Calculated properties

Task: estimate the PET-OMat-S (machine-learned potential) result for V5Si [Cmmm].
Answer: volume 13.2 Å³ per atom

Q: What does WC give for BaS2 [Immm] (+1.2% biaxial strain in the (010) plane)?
A: The volume is 29.5 Å³ per atom.
When unstrained BaS2 (C2/c) is measured, the volume is 29.04 Å³/atom (diffraction).

Task: estimate the PET-OMat-S (machine-learned potential) result for BeCu2 [I4/mmm, tetragonal].
Answer: volume 10.4 Å³ per atom

Task: estimate the PET-OMAD-S (machine-learned potential) result for Ba2HgGe [Fm-3m, cubic].
Answer: volume 32.8 Å³ per atom

Task: estimate the r2SCAN result for ZnHfF6 [R-3, rhombohedral].
Answer: volume 14.5 Å³ per atom

Q: What does HSE06 give for Ba2SrPbPt2O6 [Cm, monoclinic] (-0.8% equibiaxial strain in (010))?
A: The volume is 16.3 Å³ per atom.

Q: What does r2SCAN give for LaNiN [P42/mmc, tetragonal]?
A: The volume is 16.4 Å³ per atom.

Task: estimate the PBEsol result for MoP2 [C2/m] (-1.5% biaxial strain in the (001) plane).
Answer: volume 14.0 Å³ per atom